First-principles data

Within LAK, cobalt(II) antimonate (P4_2/mnm) is found to have an a of 4.702 angstrom and a unit-cell edge length c of 9.418 angstrom. Measurements on it find a = 4.649, c = 9.276 Å (powder, neutron diffraction).
Within rVV10, monoclinic thorium dicarbide is found to have an a of 6.813 angstrom, a lattice parameter b of 4.282 angstrom, a unit-cell edge length c of 6.806 angstrom and a unit cell parameter beta of 103.43 °. Experiment gives it a = 6.691, b = 4.231, c = 6.744 Å (monoclinic C2/c, powder, on the paper's own axes).